Calculated properties

[r2SCAN + spin-orbit coupling] Tl2SiSeS2 (P-1): r²SCAN bandgap including SOC = 1.93 eV
[r2SCAN + spin-orbit coupling] orthorhombic RbLiTiO3 (Cmcm): r²SCAN bandgap including SOC = 3.88 eV
[r2SCAN + spin-orbit coupling] monoclinic CuInMo2O8 (C2/c): r²SCAN bandgap including SOC = 0.53 eV
[r2SCAN + spin-orbit coupling] FrSeO2F (P21/m): r²SCAN bandgap including SOC = 4.00 eV
[r2SCAN + spin-orbit coupling] tetragonal NbOF3 (P-421m): r²SCAN bandgap including SOC = 4.44 eV
[r2SCAN + spin-orbit coupling] LiGaSnSe4 (I-4): r²SCAN bandgap including SOC = 2.02 eV
[r2SCAN + spin-orbit coupling] Rb2K2ZnP2 (R-3m): r²SCAN bandgap including SOC = 1.20 eV
[r2SCAN + spin-orbit coupling] triclinic Sr3Ga4O9 (P-1): r²SCAN bandgap including SOC = 3.55 eV
[r2SCAN + spin-orbit coupling] trigonal CsTl3Br8 (P-3m1): r²SCAN bandgap including SOC = 1.73 eV
[r2SCAN + spin-orbit coupling] ZnHfF6 (R-3): r²SCAN bandgap including SOC = 6.87 eV
[r2SCAN + spin-orbit coupling] Cd(BF4)2 (C2/c): r²SCAN bandgap including SOC = 6.72 eV
[r2SCAN + spin-orbit coupling] orthorhombic Cs2Pt(CN)4 (Imma): r²SCAN bandgap including SOC = 2.87 eV
[r2SCAN + spin-orbit coupling] tetragonal Nb2Co2AlSb (I-42d): r²SCAN bandgap including SOC = 0.83 eV
[r2SCAN + spin-orbit coupling] CaMgB2O5 (P21/c): r²SCAN bandgap including SOC = 6.25 eV
[r2SCAN + spin-orbit coupling] monoclinic Zn2Te3O8 (C2/c): r²SCAN bandgap including SOC = 3.86 eV [observed: band gap 3.75 eV (single crystal, optical absorption)]
[r2SCAN + spin-orbit coupling] cubic Ca4P6N12S (I-43m): r²SCAN bandgap including SOC = 4.70 eV
[r2SCAN + spin-orbit coupling] monoclinic Sc(SO4)(OH) (C2/c): r²SCAN bandgap including SOC = 5.16 eV
[r2SCAN + spin-orbit coupling] orthorhombic Ba2OS (Pnma): r²SCAN bandgap including SOC = 2.52 eV
[r2SCAN + spin-orbit coupling] double perovskite Ca2MgWO6: r²SCAN bandgap including SOC = 3.75 eV
[r2SCAN + spin-orbit coupling] triclinic C3H10CaCl2N2O4 (P-1): r²SCAN bandgap including SOC = 5.55 eV
[r2SCAN + spin-orbit coupling] monoclinic K3ScIn2O6 (C2/m): r²SCAN bandgap including SOC = 3.34 eV
[r2SCAN + spin-orbit coupling] C14H21NO4 (P-1): r²SCAN bandgap including SOC = 2.84 eV
[r2SCAN + spin-orbit coupling] orthorhombic LiScHfO4 (Imma): r²SCAN bandgap including SOC = 4.26 eV
[r2SCAN + spin-orbit coupling] rhombohedral CuNbN2 (R-3m): r²SCAN bandgap including SOC = 0.42 eV [observed: optical gap 1.3 eV (optical absorption onset)]
[r2SCAN + spin-orbit coupling] monoclinic Sr2Ti6O11N2 (Cm): r²SCAN bandgap including SOC = 2.23 eV
[r2SCAN + spin-orbit coupling] trigonal Ag6Br5Cl (P3m1): r²SCAN bandgap including SOC = 1.47 eV
[r2SCAN + spin-orbit coupling] Ba5Al3F19 (I4/m): r²SCAN bandgap including SOC = 7.94 eV
[r2SCAN + spin-orbit coupling] orthorhombic K2Be5As4 (Cmcm): r²SCAN bandgap including SOC = 1.51 eV
[r2SCAN + spin-orbit coupling] monoclinic N3SO2F (Cc): r²SCAN bandgap including SOC = 4.90 eV
[r2SCAN + spin-orbit coupling] skutterudite Co2Ge3S3: r²SCAN bandgap including SOC = 0.75 eV
[r2SCAN + spin-orbit coupling] monoclinic Rb2NbF7 (C2/c): r²SCAN bandgap including SOC = 5.34 eV
[r2SCAN + spin-orbit coupling] C30H22N8O2 (P-1): r²SCAN bandgap including SOC = 1.85 eV